Calculated properties

crystal  symmetry  system  functional  remark  volume per atom [Å3/atom]  lab value
C3Ge2Si5  Cm, No. 8  +1.2% [001] uniaxial strain  PET-OMat-S (machine-learned potential)  -  14.2  -
CdCl6Pb2  I4/mmm, No. 139  -  PET-OMAD-S (machine-learned potential)  -  25.9  -
F6HfZn  Fm-3m, No. 225  under biaxial strain of -1.2% in the (110) plane  GGA-PBE  -  16.6  -
CSnZr2 MAX phase  -  under biaxial strain of -1.5% in the (0001) plane  r²SCAN  -  17.8  -
C2HfN3Zr4  R-3m, No. 166  +3.6% [0001] uniaxial strain  GGA-PBE  -  12.7  -
CGe2Si2Ta  P3m1, No. 156  -  GGA-PBEsol  doubtful: the cell's symmetry or starting geometry may have kept it from a lower structure  15.4  -
BeS2  Cccm, No. 66  under biaxial strain of +3% in the (001) plane  PET-OMat-S (machine-learned potential)  -  21.9  -
monoclinic aluminum orthoniobate  -  -  GGA-PBEsol  -  11.7  -
GaO3Sc  R3c, No. 161  -  SevenNet-0 (machine-learned potential)  -  11.0  -
Al2Mg  I4/mmm, No. 139  under 4 GPa pressure  r²SCAN  -  16.8  -
Fe3PtCo2  P4/mmm  -  LAK  -  12.9  -
SrCaHfZrO6  F-43m  -  GGA-PBEsol  -  13.8  -
Zr5AuSn3  P63/mcm  -  GGA-PBEsol  -  21.2  -
CoRuSi4  P4/mmm, No. 123  -  SevenNet-0 (machine-learned potential)  -  13.9  -
Ti2Pb3C3Sn2  P3m1  -  PET-OMat-S (machine-learned potential)  -  21.2  -
defect chalcopyrite CdIn2Te4  I-4  -  AM05  -  35.5  volume 34.10 Å³/atom (diffraction)